{"compound": "CsAcTeSe", "space_group": "No. 160", "system": "+1% strain applied along the [11-20] axis", "method": "DFT (PBEsol)", "remark": "without LO-TO splitting", "highest-frequency Γ mode without LO–TO splitting [cm^-1]": 129}
{"compound": "NbTiVSi₆", "space_group": "No. 42", "method": "DFT (PBEsol)", "bulk modulus B [GPa]": 170}
{"compound": "ZnAlBS₄", "space_group": "No. 82", "method": "DFT (PBEsol)", "bulk modulus B [GPa]": 65}
{"compound": "BaMg₂AgZn", "space_group": "No. 107", "method": "DFT (PBEsol)", "density of states within about 0.2 eV of the Fermi energy [states/eV per atom]": 0.704, "Voigt–Reuss–Hill shear modulus [GPa]": 9.34, "isotropic Young's modulus in the Voigt–Reuss–Hill (VRH) scheme [GPa]": 25.91, "elastic tensor component C11 [GPa]": 41.64, "elastic tensor component C12 [GPa]": 37.06, "elastic tensor component C13 [GPa]": 34.44}
{"compound": "RuIn₂", "space_group": "No. 123", "method": "PBEsol+DMFT", "largest screened d-shell local moment in the paramagnetic phase [Bohr magnetons]": 0.089, "largest unscreened (instantaneous) d-shell local moment [Bohr magnetons]": 1.452, "mass enhancement factor": 1.136}
{"compound": "MoPt₅", "space_group": "No. 65", "method": "r2SCAN meta-GGA", "density of states within about 0.2 eV of the Fermi energy [states/eV per atom]": 1.049}
{"compound": "RbAcSe2", "space_group": "P63/mmc", "method": "DFT (PBEsol)", "cell volume per atom [Å³ per atom]": 35.3}
{"compound": "ordered Sc₀.₈In₀.₂N", "space_group": "No. 71", "method": "DFT (PBEsol)", "lowest q = 0 optical phonon frequency ν_opt (minus sign if imaginary) [cm^-1]": 117.7}
{"compound": "LiNbO3-type ZnGeO3", "space_group": "R3c", "system": "+5.4% shear strain between [1-100] and [11-20]", "method": "r2SCAN meta-GGA", "theoretical energy band gap [eV]": 2.38}
{"compound": "rhombohedral Bi", "method": "DFT-LDA", "density of states within about 0.2 eV of the Fermi energy [states/eV per atom]": 0.105}
{"compound": "CaZrTi₂O₇", "space_group": "No. 5", "method": "SOGGA", "remark": "doubtful: it includes the strain energy of another functional's geometry", "ΔHf [eV per atom]": -3.20, "expt.": "CaZrTi2O7 (zirconolite, C2/c): formation enthalpy = -3713.8 kJ/mol, or -3.4992 eV/atom (298.15 K, oxide melt solution calorimetry)"}
{"compound": "InCu2Sn4", "space_group": "R-3m", "method": "r2SCAN meta-GGA", "remark": "without LO-TO splitting", "highest-frequency Γ mode without LO–TO splitting [cm^-1]": 152}
{"compound": "Ga₂AlP₃", "space_group": "No. 156", "method": "r²SCAN0", "theoretical minimum direct band gap [eV]": 3.771}
{"compound": "NbCu₅", "space_group": "No. 65", "method": "MACE-MPA-0 (machine-learned potential)", "Voigt–Reuss–Hill shear modulus [GPa]": 34.75, "isotropic Young's modulus in the Voigt–Reuss–Hill (VRH) scheme [GPa]": 97.10, "Poisson's ratio from the Hill-averaged bulk and shear moduli": 0.397, "aggregate compressional wave velocity VP [km s⁻¹]": 4.847, "polycrystalline shear wave velocity [km s⁻¹]": 2.003, "θD from elastic constants [K]": 286.1}
{"compound": "BaAu₂GaGe", "space_group": "No. 119", "system": "-2.25% equibiaxial strain in (110)", "method": "SevenNet-0 (machine-learned potential)", "lowest q = 0 optical phonon frequency ν_opt (minus sign if imaginary) [cm^-1]": 43.11}
{"compound": "Ti6IrBi", "space_group": "Pm-3", "system": "+1.5% biaxial strain in the (001) plane, other dimensions held", "method": "PET-OMat-S (machine-learned potential)", "remark": "without LO-TO splitting", "highest-frequency Γ mode without LO–TO splitting [cm^-1]": 307}
{"compound": "AgCuZn₂", "space_group": "No. 119", "method": "BEEF-vdW", "remark": "doubtful", "c-axis Drude plasma frequency [eV]": 7.067}
{"compound": "NaAlSe₂", "space_group": "No. 122", "method": "DFT (PBEsol)", "static k value": 8.5}
{"compound": "CaRuCuSi₂", "space_group": "No. 119", "method": "r2SCAN meta-GGA", "ρph(300 K) in the ab plane [micro-ohm cm]": 20.07, "ρph(300 K) along c [micro-ohm cm]": 30.13, "electron-phonon coupling strength λ": 0.356, "electron MFP at 300 K [nm]": 6.234}
{"compound": "SrBiPO₆", "space_group": "No. 149", "method": "r²SCAN+D3(BJ)", "theoretical minimum direct band gap [eV]": 2.187}
{"compound": "Ti₄NiPd", "space_group": "No. 65", "system": "same cell size and shape as Ti₄PdAu", "method": "HSE06 hybrid DFT", "theoretical energy band gap [eV]": 0.00}
{"compound": "In3GaP4", "space_group": "Amm2", "system": "on the lattice of In3GaAs4", "method": "r²SCANh", "theoretical energy band gap [eV]": 0.92, "expt.": "In0.75Ga0.25P (P63mc): band gap = 1.6 eV (nanostructure, 10 K, photoluminescence assigned to band-to-band emission)"}
{"compound": "Cd₄Zn₂Se₂Te₃S", "space_group": "No. 1", "system": "+2% equibiaxial strain in (100)", "method": "r2SCAN meta-GGA", "lowest q = 0 optical phonon frequency ν_opt (minus sign if imaginary) [cm^-1]": 36.62}
{"compound": "TiCl3", "space_group": "R-3", "system": "at 3 GPa", "method": "rVV10", "density of states within about 0.2 eV of the Fermi energy [states/eV per atom]": 0.665, "spin polarisation near the Fermi level [%]": 99.89, "largest local spin magnetic moment μ_spin [Bohr magnetons]": 0.802}
{"compound": "TaTiWMo", "space_group": "No. 216", "method": "r2SCAN meta-GGA", "ΔHf [eV per atom]": -0.05}
{"compound": "LiLa₂AuO₂Se₂", "space_group": "No. 115", "system": "+0.8% equibiaxial strain in (001)", "method": "HSE06 hybrid DFT", "theoretical energy band gap [eV]": 2.14}
{"compound": "hexagonal-diamond Ge", "space_group": "P63/mmc", "system": "-1.2% biaxial strain in the (11-20) plane", "method": "r2SCAN meta-GGA", "lattice constant a [Å]": 3.965, "c-axis lattice parameter [Å]": 6.522, "ρ [g/cc]": 5.386, "nearest-neighbor distance averaged over all atoms [Å]": 2.432, "shortest Ge–neighbor distance in the first coordination shell [Å]": 2.432, "distance from germanium to the furthest atom in its first coordination sphere [Å]": 2.446, "expt.": "Ge (P63/mmc): a = 3.986, c = 6.577 Å (nanostructure, synchrotron X-ray diffraction); unstrained Ge (diamond cubic, Fd-3m): density = 5.323 g/cm³ (293 K)"}
{"compound": "LiZrRuP", "space_group": "No. 216", "method": "DFT (PBEsol)", "bulk modulus B [GPa]": 166}
{"compound": "YNi₄Sn", "space_group": "No. 65", "method": "HSE12", "density of states within about 0.2 eV of the Fermi energy [states/eV per atom]": 0.451}
{"compound": "Ag2Cu2TiS4", "space_group": "I-42m", "method": "MS-PBEl", "hole conductivity effective mass (directional harmonic mean) [m0]": 1.182}
{"compound": "Mn₅Si", "space_group": "No. 65", "method": "OFR2", "net spin moment [μ_B/atom]": 0.55}
{"compound": "WS", "space_group": "No. 109", "method": "SCAN+rVV10", "cell volume per atom [Å³ per atom]": 14.2}